Calculated properties

Calculations on Hg4SSeTe2 (I-4) (+0.8% biaxial strain in the (100) plane) with r²SCAN yield an average volume per atom of 31.6 Å^3/atom. With MACE-MPA-0 (machine-learned potential), we obtain for Zr2TiPt4Si4 (Immm) (-2.4% uniaxial strain along [010]) an average volume per atom of 16.1 Å^3/atom. Calculations on orthorhombic Ga2ZnIr2Co2Fe (Fmm2) with r²SCAN yield an average volume per atom of 12.7 Å^3/atom. Calculations on tetragonal Al4Ni2CoNb (P4/mmm) with PET-OMat-S (machine-learned potential) yield an average volume per atom of 13.3 Å^3/atom. Calculations on rhombohedral Ni3Ba (R-3m) (biaxial ε∥ = +1.5%, (0001) plane) with MACE-MPA-0 (machine-learned potential) yield an average volume per atom of 20.6 Å^3/atom. With WC, we obtain for cubic VKCs2Br6 (Fm-3m) (spin-polarized, FM) an average volume per atom of 35.0 Å^3/atom. With GGA-PBEsol, we obtain for orthorhombic HgAg2SiS4 (Pmn2_1) (biaxial ε∥ = -4.5%, (001) plane) an average volume per atom of 20.7 Å^3/atom. With GGA-PBEsol, we obtain for TiCo2Si6 (P-3m1) an average volume per atom of 13.8 Å^3/atom. With r²SCAN, we obtain for rhombohedral Ga2NiFe4 (R-3m) (biaxial ε∥ = +1.5%, (0001) plane) an average volume per atom of 12.3 Å^3/atom. Calculations on Sn3Ge2SiN8 (R3m) (-0.5% uniaxial strain along [1-100]) with HSE yield an average volume per atom of 11.1 Å^3/atom. Measurements on unstrained Cr2Ti (P63/mmc) find a volume of 14.05 Å³/atom (diffraction). Calculations on C14 Cr2Ti (P6_3/mmc) (biaxial ε∥ = -1.5%, (10-10) plane) with GGA-PBEsol yield an average volume per atom of 12.8 Å^3/atom. Calculations on tetragonal V2Ba2O5 (P4/mmm) with r²SCAN-L yield an average volume per atom of 13.7 Å^3/atom.